Computed values

Compound; Symmetry; Case; Functional; Result; measured
Mg2Cd3SSe4; Imm2; -; DFT (PBEsol); calculated minimum direct band gap 1.263 eV; -
Nb2O5; C2/m; under +2.25% shear between [100] and [010]; hybrid DFT (HSE06); "calculated minimum direct band gap 4.282 eV; orientationally averaged effective hole mass (harmonic average) 1.181 m₀; energy difference ΔE with respect to the unstrained lattice 1.066 meV/atom; σ_shear 0.862 GPa"; unstrained Nb2O5 (orthorhombic, Pbam): band gap 3.5 eV
Cs2RbAsF6; Fm-3m; -2.4% equibiaxial strain in (110); hybrid DFT (HSE06); "calculated minimum direct band gap 5.874 eV; energy difference ΔE with respect to the unstrained lattice 4.567 meV/atom; half-trace of the in-plane stress tensor (compression negative) -1.345 GPa"; -
SbTeBr; P3m1; on the lattice of SbSeBr; r2SCAN+D3(BJ); calculated minimum direct band gap 0.953 eV; -
InPS3Se; P1; -; DD-RSH-CAM; calculated minimum direct band gap 3.842 eV; -
chalcopyrite AgGaS2; I-42d; -; SCAN0; calculated minimum direct band gap 3.148 eV; band gap 2.73 eV (chalcopyrite, 300 K)
Y2Si2O7; P21/m; -2% equibiaxial strain in (001); GLLB-SC; calculated minimum direct band gap 9.253 eV; -
C6Cl4BrNO; P21; -; HSE06+D3(BJ); calculated minimum direct band gap 2.582 eV; -
chalcostibite CuSbS2; -; -; M06-2X; calculated minimum direct band gap 4.300 eV; smallest direct gap 1.45 eV (powder, diffuse reflectance)
Ca2ZnSeO6; R-3; -; hybrid DFT (HSE06); calculated minimum direct band gap 3.460 eV; -
C5H9Br4Hg2NO2; P1; -; HSE06+D3; "calculated minimum direct band gap 4.200 eV; orientationally averaged effective hole mass (harmonic average) 1.577 m₀"; -
stannite Cu2CdGeSe4; I-42m; +1% equibiaxial strain in (001); hybrid DFT (HSE06); calculated minimum direct band gap 0.784 eV; unstrained Cu2CdGeSe4 (α, stannite type, I-42m): band gap 1.29 eV